Simulation summary

Compound  Space group  Case  Functional  Remark  Volume per atom [Å³/atom]  lab value
ZrHfSi (zirconium hafnium silicide)  I4/mmm  -  WC  -  18.8  -
ordered In$_{1.25}$Ga$_{0.25}$Al$_{0.5}$NP  Pm  -  PBEsol  -  18.2  -
D019 InNi$_{3}$  -  -  PBEsol  -  12.5  -
MgSiBi$_{2}$  P4/mmm  -  PBEsol  -  24.5  -
Ge4SnSTe4  R-3m  -  PBEsol  -  25.2  -
In$_{5}$AlSb$_{6}$ (indium aluminum antimonide)  P3m1  -  r2SCAN  -  34.2  -
Y$_{4}$Po$_{3}$Te  Pm$\bar{3}$m  -  HSE06  -  30.8  -
Fe$_{3}$GeO$_{4}$  I$\bar{4}$2m  at p = 6 GPa  HSE06  not the ground state  12.4  -
Au2CuSn4  C2/m  +3% biaxial strain in the (010) plane  PBEsol  -  22.4  -
Au-Al compound Au$_{4}$Al$_{5}$  P$\bar{1}$  -  BEEF-vdW  -  17.1  -
MgHg$_{6}$Te$_{7}$ (magnesium mercury telluride)  R3m  -  AM05  -  35.1  -
TiO  P-62m  -0.75% biaxial strain in the (0001) plane  GFN1-xTB (tight binding)  -  10.0  unstrained TiO (Fm-3m): volume = 9.89 Å³/atom (diffraction)
BiBaSe$_{2}$F  P4/nmm  +1% uniaxial strain parallel to [110]  r2SCAN  -  27.4  -
ordered AlAs$_{0.25}$Sb$_{0.75}$  Fmm2  -  PET-OMat-S+D3(BJ) (machine-learned potential)  -  27.4  -
MnPt3  P4/mmm  +1.6% biaxial strain in the (001) plane  SevenNet-0 (machine-learned potential)  -  14.2  unstrained MnPt3 (Pm-3m): volume = 14.83 Å³/atom (diffraction)
SiPb  I$\bar{4}$m2  -  PBEsol  -  23.3  -